MoSi2-type AlCr2 | rSCAN (remark: doubtful: it includes the strain energy of another functional's geometry) | ΔE_f 0.02 eV per atom; vs experiment: formation enthalpy = -32.7 kJ/mol (C11)
ordered PdAl0.5Ga0.5 [P4/mmm, No. 123], 1/1 SL | PET-OMat-S (machine-learned potential) | compression modulus 134 GPa
Mo2ZnMnO8 [P2, No. 3], 1/1 SL | PBEsol | net spin moment 0.42 μB/atom
BiBaN3 [Pm-3m, No. 221] | HSE06 | ΔE_f 1.20 eV per atom
Sb3Te2 [R-3m] | PET-OMat-S (machine-learned potential) (remark: doubtful: it relaxed to a cell whose proportions differ from the given one's by over 8%) | Hill shear modulus 11.63 GPa | Hill-averaged Young's modulus 31.63 GPa | elastic constant C11 60.11 GPa | elastic constant C12 24.44 GPa | elastic constant C13 29.35 GPa | elastic constant C33 52.34 GPa
TiNbAl2 [P4/mmm], 1 + 1 superlattice | BLYP | V/N 17.1 Å3/atom
AgPdRhHf [Pmmm, No. 47] | PET-OMAD-S (machine-learned potential) | Hill shear modulus 81.89 GPa | Hill-averaged Young's modulus 213.1 GPa | maximum zone-centre vibrational frequency of the computational cell 208.7 1/cm | Poisson's ratio (Voigt–Reuss–Hill average) 0.301 | polycrystalline longitudinal sound velocity 4.684 km/s | isotropic aggregate V_S 2.500 km/s
Co2Ce2SiGeH2 [P4mm, No. 99], 1/1 SL | r2SCAN | crystallographic density D_x 7.207 g/cm^3 | mean NN distance 2.326 Å | a 3.924 Å | c-axis length 7.496 Å | average distance from Ge to its 4 nearest neighbors 2.347 Å | average distance from Si to its 4 nearest neighbors 2.269 Å
Nb6AlSb [F4132], 2 + 2 superlattice | SevenNet-0 (machine-learned potential) | V/N 18.3 Å3/atom
Ag5Pt [P4/mmm, No. 123] | r2SCAN | N(E) within ~0.4 eV of E_F 0.330 states/eV per atom
BiAgPdBaSb [Pma2, No. 28], 2/2 SL | PET-MAD-S 1.6 (machine-learned potential) | ΔE_f -0.69 eV per atom
Cu5Ti [Cmmm, No. 65] | MACE-MPA-0 (machine-learned potential) | elastic Debye temperature θ_D 330.5 K
B2 rhodium aluminide | r2SCAN+rVV10 | ΔE_f -1.16 eV per atom; vs experiment: formation enthalpy = -212.7 kJ/mol (powder, direct synthesis calorimetry)
AlInTiHf [P4mm, No. 99] | HSE06 | V/N 18.8 Å3/atom
Zn2Sn2PBi2Sb [P1] | PBEsol | V/N 29.9 Å3/atom
HgAuAgLi2Hf [Pc, No. 7], 2/2 SL | HSE06 | calculated electronic band gap 0.00 eV